r²SCAN+U+rVV10 gives Fe2Cs3Cl9 [P-3m1] a ρ of 3.58 g/cm^3 and an E_hull (compound itself excluded from the hull) of 29 meV per atom. r²SCAN predicts that Fe2VO4 [Imm2] has a ΔH_f of -1.98 eV/atom. PBE gives Sc4Pt7Al6 [Im-3m] a net spin moment of 0.00 μB per atom. r²SCAN with spin-orbit coupling gives IrFeO3 [R3c] a spin canting angle of 0.04 degrees and a net canted moment per magnetic ion of 0.026 μ_B. G0W0 with spin-orbit coupling gives magnesium indium telluride (MgIn2Te4) [I-4] a calculated E_gap of 2.10 eV. HSE06 predicts that CsZn4AsP2 [P4/mmm] has a net spin moment of 0.00 μB per atom. r²SCAN+U predicts that NaVCl3 [Pnma] has a ΔH_f of -1.78 eV/atom. PBE predicts that HfGeTe [P4/nmm] (no spin) has a ΔH_f of -0.67 eV/atom. r²SCAN predicts that NaB3CN2 [Amm2] has a ρ of 2.02 g/cm^3 and a cohesive energy of 6.14 eV/atom. HSE06 predicts that BaF2 [P21/m] has a calculated E_gap of 7.91 eV. As measured, BaF2 (Fm-3m) has a band gap of 10.5 eV. r²SCAN gives Fe2Cs3S4 [P2/m] a maximum local magnetic moment of 3.34 μ_B, a μ_0M of 0.00 T and a min(E_non-FM) − E_FM of -214 meV per magnetic atom. r²SCAN+rVV10 gives Tl2CO3 [C2/m] a V/N of 17.1 A^3/atom. r²SCAN predicts that lanthanum metaborate (LaB3O6) [Cc] has a ρ of 5.08 g/cm^3, an E_hull (compound itself excluded from the hull) of 67 meV per atom and a cohesive energy of 6.87 eV/atom. Experimentally, LaB3O6 (monoclinic, C2/c) has a density of 4.18 g/cm³ (single crystal). r²SCAN gives WPb2CaO6 [Pc] a ρ of 8.27 g/cm^3, an E_hull (compound itself excluded from the hull) of 31 meV per atom and a cohesive energy of 5.47 eV/atom. RPBE against the same mixture gives YB2C2 [P4/mbm] (compare: mixture) a ΔE_RPBE vs. competing-phase mixture of -11 meV per atom. r²SCAN predicts that LaPbBaI7 [C2/m] has a calculated E_gap of 2.90 eV. r²SCAN linear response, Monte Carlo predicts that AgFeS2 [I-42d] has an AFM transition temperature T_N from linear-response J_ij of 860 K. PBE predicts that ullmannite-type PdSbS has a net spin moment of 0.00 μB per atom. r²SCAN predicts that W10Os2C7 [R-3m] has a V/N of 11.7 A^3/atom. r²SCAN gives AlNaH2 [C2/m] a V/N of 17.8 A^3/atom. r²SCAN predicts that MnNiS2 [R-3m] has a ΔH_f of -0.76 eV/atom. PBE predicts that L10 NiCo has a ρ of 8.96 g/cm^3, an E_hull (compound itself excluded from the hull) of 17 meV per atom, a cohesive energy of 4.89 eV/atom and a DOS at E_F of 1.07 per eV per atom. r²SCAN gives Rh6ZrSi3P [P-6m2] a ρ of 8.88 g/cm^3, an E_hull (compound itself excluded from the hull) of 36 meV per atom, a cohesive energy of 6.02 eV/atom and a DOS at E_F of 0.40 per eV per atom. GW (G0W0 from r²SCAN) gives potassium germanium iodide (KGeI3) [P21/m] (start: r²SCAN) a calculated E_gap of 3.53 eV. r²SCAN gives Ta3FeS6 [P6322] (remark: the magnetic order is undecided) a maximum local magnetic moment of 3.20 μ_B, a μ_0M of 0.23 T, an absolute value of the spin polarization at E_F of 12 % and a min(E_non-FM) − E_FM of 0.0 meV per magnetic atom. LDA predicts that silver chloroplatinate (Ag2PtCl6) [P-31m] has a calculated E_gap of 0.75 eV. r²SCAN predicts that CuMn12Lu10C18 [I-43m] has a ρ of 9.04 g/cm^3, an E_hull (compound itself excluded from the hull) of 13 meV per atom, a cohesive energy of 5.78 eV/atom and a DOS at E_F of 0.26 per eV per atom. r²SCAN predicts that Na3Li2AlSi2O8 [Cmce] has a ρ of 2.68 g/cm^3, an E_hull (compound itself excluded from the hull) of 4 meV per atom and a cohesive energy of 5.32 eV/atom. Experimentally, it has a density of 2.666 g/cm³ (orthorhombic, powder, X-ray density). r²SCAN predicts that CdBaO2 [P4/mmm] has a net spin moment of 0.00 μB per atom. r²SCAN predicts that NiRbCsO3 [Ama2] has a ρ of 4.31 g/cm^3 and a cohesive energy of 3.64 eV/atom. r²SCAN gives tetrafluorosilane (SiF4) [I-43m] a ρ of 2.23 g/cm^3, an E_hull (compound itself excluded from the hull) of -3342 meV per atom and a cohesive energy of 5.02 eV/atom. In the lab, it shows a density of 2.12 g/cm³ (cubic). r²SCAN predicts that Al2Au2Eu [P4/nmm] has an incompressibility of 89 GPa.